Computed values

wurtzite ZnS, (11$\bar{2}$0) surface, 3.8 Å film by PW91+U (remark: doubtful: it includes the strain energy of another functional's geometry) → surface energy σ 0.3 J m⁻²
MgTa2O6 (P42/mnm), (001) surface, 9.2 Å film by PBE0@PBE → calculated smallest direct gap 5.316 eV; vs expt.: bulk MgTa2O6 (P42/mnm): band gap 4.28 eV (absorption edge in optical transmission)